DFT results

We ran PBEsol0 on ordered Cd0.6Zn0.4Te (space group R3m) and found that its computed smallest direct gap is 2.106 eV. Experiment gives Cd0.6Zn0.4Te (alloy, F-43m) a band gap of 1.84 eV (film, 4.5 K, exciton photoluminescence plus binding energy).

When CaYS2 (space group P4/mmm) is calculated with LAK, the density of states within about 0.2 eV of the Fermi level is 0.279 states/eV per atom and the mean Fermi velocity is 8.090 10⁵ m/s.

When Ba3S2Te (space group P-3m1) is calculated with WC, the mean electron mass is 0.40 m_e.

When NbTaMo4 (space group Cmmm) (+3% shear strain between [100] and [001]) is calculated with vdW-DF2, the density of states within about 0.2 eV of the Fermi level is 0.489 states/eV per atom, the energy relative to the unstrained cell is 6.033 meV/atom and the shear stress is 3.638 GPa.

We ran DFT-PBEsol on RhAg4 (space group I4/m) (uniaxial strain ε = -2.4% along [001]) (remark: without LO-TO splitting) and found that its top optical phonon is 181 cm-1.

We ran DFT-PBEsol on YAu2Ga3 (space group P6/mmm) and found that its volume is 18 Å³/atom.

We ran DFT (r2SCAN) on CaGeO3 (space group R-3) and found that its density is 4.610 g/cm³, its mean distance to the nearest neighbour is 1.961 Å, its lattice constant a is 5.146 Å, its lattice constant c is 15.14 Å and its mean distance from the Ge site to its 6 nearest neighbours is 1.921 Å. As measured, CaGeO3 (perovskite, Pnma) has a density of 5.17 g/cm³.

When VNbMo4 (space group P-3m1) is calculated with OFR2, the volume is 15 Å³/atom.

When GaCl2Br (space group C2/m) (pressure: 4.5 GPa) is calculated with HSE06+D3, the lowest optical phonon at the zone centre (negative if imaginary) is -25.80 cm⁻¹.

When Mg2PbGeAs4 (space group I-4) is calculated with hybrid DFT (HSE06), the volume is 27 Å³/atom.

We ran DFT (r2SCAN) on TiCuAl4 (space group Cmmm) and found that its computed band gap is 0.0 eV.

When Ti3Pt3Ge2Sn (space group I-4m2) is calculated with PET-OMAD-S (machine-learned potential), the bulk modulus is 151 GPa.

When ordered Ta0.5Nb0.5VO5 (space group Amm2) is calculated with WC, the energy of formation is -2.6 eV/atom.

When RbCsPtC2 (space group P3m1) is calculated with DFT-PBEsol, the energy of formation is 0.0 eV/atom.

We ran PET-OMat-S (machine-learned potential) on VCo3Al2 (space group P4/mmm) (uniaxial strain ∥ [001]: +2.4%, transverse dimensions constant) (remark: without LO-TO splitting) and found that its top optical phonon is 340 cm-1.

We ran DFT-PBEsol on Li2PbF6 (space group P-31m) and found that its static permittivity is 8.

When CuAgGe4P6 (space group Cm) is calculated with r²SCAN+D3(BJ), the volume is 20 Å³/atom.

When SnGe3Si8 (space group P3m1) is calculated with hybrid DFT (HSE06), the computed smallest direct gap is 0.984 eV.

We ran MS0 on Rb2SnMg2Te4 (space group C2/m) and found that its energy of formation is -0.9 eV/atom.

We ran DFT (r2SCAN) on SrIrFeB2 (space group I-4m2) and found that its lowest optical phonon at the zone centre (negative if imaginary) is 94.90 cm⁻¹.

When PdTe2 (space group P-3m1) (-2% uniaxial strain along [11-20]) is calculated with SevenNet-l3i5 (machine-learned potential) (remark: without LO-TO splitting), the top optical phonon is 157 cm-1.

When HfSnO4 (space group P-42_1m) (2/2 SL) is calculated with HSE06+BSE, the refractive index at 589 nm with excitons is 2.051.

When Nb4Cr (space group R-3m) is calculated with DFT (r2SCAN), the density of states within about 0.2 eV of the Fermi level is 1.059 states/eV per atom.

We ran hybrid DFT (HSE06) on ZrTaP (space group P-62m) and found that its volume is 17 Å³/atom.